Computed values

Formula; Symmetry; Functional; Result; experiment
Ta2Sr2O7; Cmcm; r2SCAN+rVV10; magnetic moment 0.00 μB per atom; -
Bi2Sr2Ba2S; I4/mmm; r2SCAN+rVV10; "hydrogenic donor ionization energy ED 5.6 meV; donor Bohr radius 40.5 Å; total (electronic + ionic) dielectric constant ε0 for screening of a point charge 32.1"; -
Nb2MgO6; P2_1/c; r2SCAN meta-GGA; E_f -2.91 eV/atom; Nb2MgO6 (Pbcn): formation enthalpy -2576 kJ/mol, or -2.966 eV/atom (powder, DSC heat of reaction of MgO with Nb2O5)
Ga2GeTe2; P3m1; r2SCAN+D4; "modulus of rigidity 18 GPa; Young's modulus of elasticity 45 GPa"; -